Computed values

CaTe2Br (C2) was studied in r2SCAN+rVV10, where its volume per atom equals 33.1 Å³ per atom.
Tl2TiF6 (P-3m1) was studied in r2SCAN, where its volume per atom equals 16.1 Å³ per atom.
Zn2As3Br (C2/c) was studied in HSE06, where its volume per atom equals 23.0 Å³ per atom.
ZnB28N28 (P321) was studied in r2SCAN+D4, where its volume per atom equals 11.0 Å³ per atom.
MgMoSi2 (P4/mmm) was studied in r2SCAN+rVV10, where its volume per atom equals 15.4 Å³ per atom.
Experiment gives AgC5N6H3 (P21/c) a volume of 10.72 Å³/atom (273 K, diffraction). AgC5N6H3 (P2_1/c) was studied in r2SCAN+D4, where its volume per atom equals 10.4 Å³ per atom.
Within r2SCAN+rVV10, GeClF (P2_1) is found to have a volume per atom of 21.4 Å³ per atom.
Within r2SCAN, Ti3AlH (Pm-3m) is found to have a volume per atom of 13.4 Å³ per atom.
In experiments on HgIn2Te4 (I-4), the volume is 33.81 Å³/atom (diffraction). defect stannite HgIn2Te4 was studied in r2SCAN+rVV10, where its volume per atom equals 35.0 Å³ per atom.
Experiment gives BaAl2O4 (P6322) a volume of 14.82 Å³/atom (diffraction). BaAl2O4 (I-4) was studied in r2SCAN, where its volume per atom equals 15.9 Å³ per atom.
Within r2SCAN+rVV10, K2Tl2SiTe4 (Cc) is found to have a volume per atom of 35.5 Å³ per atom.
Within r2SCAN+rVV10, K2CuSb (Cmcm) is found to have a volume per atom of 31.7 Å³ per atom.
TlAcTe2 (R3m) was studied in r2SCAN+rVV10, where its volume per atom equals 40.3 Å³ per atom.
ScTcSi (P-62m) was studied in r2SCAN, where its volume per atom equals 15.8 Å³ per atom.
Within r2SCAN+rVV10, K2Sn3S6 (C2/m) is found to have a volume per atom of 26.3 Å³ per atom.
Within r2SCAN, Sr3Cu2As2F2 (R-3m) is found to have a volume per atom of 20.4 Å³ per atom.
Within r2SCAN+rVV10, LaLuW2N6 (Pc) is found to have a volume per atom of 12.3 Å³ per atom.
Within r2SCAN, Ba4PtGa2 (R-3m) is found to have a volume per atom of 42.3 Å³ per atom.
TaReSi (P-62m) was studied in r2SCAN, where its volume per atom equals 14.7 Å³ per atom.
In the lab, Hg0.5Cd0.5O (C2/m) shows a volume of 15.04 Å³/atom (diffraction). Within r2SCAN+D4, ordered Hg0.5Cd0.5O (C2/m) is found to have a volume per atom of 15.4 Å³ per atom.
Experiment gives HfGeSe (P4/nmm) a volume of 18.61 Å³/atom (diffraction). Within r2SCAN, HfGeSe (P4/nmm) is found to have a volume per atom of 18.8 Å³ per atom.
Within r2SCAN, KNa2Cu3P2 (R-3m) is found to have a volume per atom of 19.4 Å³ per atom.
Measurements on AuAl2 (Fm-3m) find a volume of 18.00 Å³/atom (diffraction). Within PBEsol, purple plague (AuAl2) is found to have a volume per atom of 18.0 Å³ per atom.
LuScSe3 (R-3) was studied in optB88-vdW, where its volume per atom equals 25.8 Å³ per atom.
ScMnCo3Si (P3m1) was studied in r2SCAN, where its volume per atom equals 12.1 Å³ per atom.
Within r2SCAN, BaPt2Al2 (I4/mmm) is found to have a volume per atom of 21.7 Å³ per atom.
B2P2O7F2 (P2_12_12) was studied in r2SCAN, where its volume per atom equals 13.1 Å³ per atom.
Within r2SCAN, NbTcSb (I4/mmm) is found to have a volume per atom of 19.0 Å³ per atom.
Within r2SCAN, La3DyC8 (P4/mmm) is found to have a volume per atom of 16.4 Å³ per atom.
In the lab, BaCu4As2 (R-3m) shows a volume of 18.09 Å³/atom (diffraction). BaCu4As2 (R-3m) was studied in r2SCAN+rVV10, where its volume per atom equals 17.6 Å³ per atom.
As measured, CaSi2 (P-3m1) has a volume of 22.25 Å³/atom (diffraction). 3R-CaSi2 was studied in r2SCAN+rVV10, where its volume per atom equals 22.2 Å³ per atom.
La2EuAl2O7 (I4/mmm) was studied in r2SCAN, where its volume per atom equals 12.0 Å³ per atom.